formula & space group & system & experiment & method & remark & result \\
\hline
Ba4Zr3TiO12 & P4/mmm & at 6 GPa & - & r²SCAN+rVV10 & - & average electron effective mass 0.75 m_e \\
Cr5Fe & Cmmm & - & - & MEAM (force field) & - & Hill-averaged shear modulus G_H 107.6 GPa; Young's modulus (Voigt–Reuss–Hill average) 272.0 GPa; Poisson's ratio ν_H in the Hill approximation 0.264; polycrystalline longitudinal sound velocity 6.763 km/s; transverse acoustic velocity v_T in polycrystalline form 3.830 km/s; elastic Debye temperature θ_D 555.2 K \\
gamma-MnS & - & at 1 GPa & - & DFT (PBEsol) & not the ground state & change in cell volume -2.198 % \\
rhombohedral Al2Co3Ti2 & R3m & - & - & SevenNet-l3i5 (machine-learned potential) & without LO-TO splitting & highest phonon wavenumber at q = 0 (without LO–TO splitting) 439 1/cm \\
cubic FeRhMnHf & F-43m & - & - & PBEsol+DMFT & - & calculated band gap 0.00 eV \\
orthorhombic YCd2SrTe4 & Imma & Imma order with 62% unlike pairs & - & MACE-MPA-0 (machine-learned potential) & - & transverse acoustic velocity v_T in polycrystalline form 1.639 km/s; elastic Debye temperature θ_D 172.1 K \\
cubic AlRuCrHf & F-43m & - & - & SevenNet-0 (machine-learned potential) & - & bulk modulus B_0 184 GPa \\
LiNO3 & R-3c & +1.5% uniaxial strain along [1-100], other dimensions held & unstrained LiNO3 (R-3c): highest zone-centre phonon = 1385 cm⁻¹ (single crystal, polarized Raman spectroscopy) & DFT (PBEsol) & without LO-TO splitting & highest phonon wavenumber at q = 0 (without LO–TO splitting) 1408 1/cm \\
triclinic C4H20B4Cl2N2O6 & P-1 & - & - & r²SCAN+D3(BJ) & - & calculated band gap 4.34 eV \\
tetragonal Al3Ir2Mn & P4/mmm & - & - & optB86b-vdW & - & electronic DOS in a window of about ±0.2 eV centered on the Fermi energy 0.463 states/eV per atom; electron spin polarization in an energy window around E_F -73.44 %; maximum local spin moment 1.569 Bohr magnetons \\
monoclinic HgLi2SiS3Se & Cm & - & - & DFT (PBEsol) & - & bulk modulus B_0 43 GPa \\
tetragonal CuRh5Os2 & I4/mmm & - & - & mBEEF & - & electronic DOS in a window of about ±0.4 eV centered on the Fermi energy 1.212 states/eV per atom \\
monoclinic In4Gd & P21/m & - & - & DFT (PBEsol) & - & average nearest-neighbor distance at the 12-coordinate Gd site 3.277 Å \\
monoclinic AlSc2YN4 & C2/m & +2% biaxial strain in the (010) plane & - & DFT (PBEsol) & - & calculated minimum direct band gap 1.131 eV \\
orthorhombic SnVS3Se & Ima2 & +2% biaxial strain in the (001) plane & - & hybrid DFT (HSE06) & doubtful: the cells may be in different spin or electronic states, so their differences needn't come from the stated change & net magnetization 0.26 Bohr magnetons per atom \\
rhombohedral SbN9 & R-3 & at 0.5 GPa & - & GW (G0W0@HSE06) & - & calculated band gap 5.16 eV \\
Ca2CuAgMnO2S2 & I-4m2 & - & - & DFT (r2SCAN) & - & electronic DOS in a window of about ±0.2 eV centered on the Fermi energy 0.174 states/eV per atom; electron spin polarization in an energy window around E_F -38.00 %; maximum local spin moment 4.130 Bohr magnetons \\
Pt5Ni3 & R-3m & - & - & BEEF-vdW & doubtful & electronic DOS in a window of about ±0.2 eV centered on the Fermi energy 1.478 states/eV per atom \\
tetragonal Rh3MoTi4 & P4/mmm & - & - & PET-OMat-S (machine-learned potential) & - & bulk modulus B_0 177 GPa \\
monoclinic AuNaTe2 & C2/m & -1% biaxial strain in the (001) plane & - & SOGGA & - & electronic DOS in a window of about ±0.2 eV centered on the Fermi energy 0.181 states/eV per atom; mean magnitude of the group velocity on the Fermi surface 8.539 10⁵ m/s; energy relative to the unstrained structure 1.167 meV atom⁻¹; mean in-plane normal stress in the tension-positive convention -0.569 GPa \\
Ti5Co6Cu & Immm & - & - & hybrid DFT (HSE06) & - & electronic DOS in a window of about ±0.4 eV centered on the Fermi energy 0.388 states/eV per atom \\
Ca2Rh3Pt & R-3m & at 2.5 GPa & - & MS2 & - & electronic DOS in a window of about ±0.2 eV centered on the Fermi energy 0.702 states/eV per atom \\
Pd6AuCu2Sn3 & Pmmm & -2.25% biaxial strain in the (010) plane & - & hybrid DFT (HSE06) & - & electronic DOS in a window of about ±0.4 eV centered on the Fermi energy 0.373 states/eV per atom; energy relative to the unstrained structure 7.172 meV atom⁻¹; mean in-plane normal stress in the tension-positive convention -3.321 GPa \\
trigonal Al3In3As2Sb4 & P3m1 & - & - & SG4 & - & Hill-averaged shear modulus G_H 24.06 GPa; Young's modulus (Voigt–Reuss–Hill average) 62.64 GPa; elastic tensor component C11 86.93 GPa; elastic tensor component C12 39.88 GPa; elastic tensor component C13 29.07 GPa; elastic tensor component C33 103.9 GPa \\